Computed values

Q: What does HSE03 give for LuTaSe₄ (space group #13) (remark: without LO-TO splitting)?
A: The highest-frequency Γ mode without LO–TO splitting is 270 cm^-1.

Q: What does GFN1-xTB (tight binding) give for Al₄P₂AsSb (space group #25) (remark: without LO-TO splitting)?
A: The highest-frequency Γ mode without LO–TO splitting is 409 cm^-1.

Task: estimate the DFT (PBEsol) result for Lu₂SiO₅ (lutetium orthosilicate) (space group #141) (remark: without LO-TO splitting).
Answer: highest-frequency Γ mode without LO–TO splitting 911 cm^-1

Task: estimate the MACE-MPA-0 (machine-learned potential) result for HfTi2Mo (space group Immm) (on the lattice of HfTi2Cr) (remark: without LO-TO splitting).
Answer: highest-frequency Γ mode without LO–TO splitting 241 cm^-1

Task: estimate the HISS result for In₃AlP₂Sb₂ (space group #156) (remark: without LO-TO splitting).
Answer: highest-frequency Γ mode without LO–TO splitting 430 cm^-1

Task: estimate the DFT (LDA) result for GaB₃As₃Sb (space group #156) (remark: without LO-TO splitting).
Answer: highest-frequency Γ mode without LO–TO splitting 667 cm^-1

Task: estimate the DFT (r2SCAN) result for LaReSi₂ (space group #63) (fixed LaMnSi₂ cell) (remark: without LO-TO splitting).
Answer: highest-frequency Γ mode without LO–TO splitting 414 cm^-1

Task: estimate the SG4 result for BiSbO₄ (bismuth antimonate) (space group #88) (remark: without LO-TO splitting).
Answer: highest-frequency Γ mode without LO–TO splitting 690 cm^-1
Measurements on BiSbO4 (C2/c) find a highest zone-centre phonon of 783 cm⁻¹ (powder, Raman).

Q: What does DFT (r2SCAN) give for GaAlN2 (space group Pmmn) (+3% shear strain between [010] and [001]) (remark: without LO-TO splitting)?
A: The highest-frequency Γ mode without LO–TO splitting is 706 cm^-1.

Task: estimate the DFT (PBEsol) result for Zr₆CuAg (space group #200) (remark: without LO-TO splitting).
Answer: highest-frequency Γ mode without LO–TO splitting 229 cm^-1

Q: What does hybrid DFT (HSE06) give for Pb₂ZrNbO₆ (space group #160) (remark: without LO-TO splitting)?
A: The highest-frequency Γ mode without LO–TO splitting is 762 cm^-1.

Q: What does DFT (PBEsol) give for Ba₂NF (space group #166) (at 6 GPa) (remark: without LO-TO splitting)?
A: The highest-frequency Γ mode without LO–TO splitting is 415 cm^-1.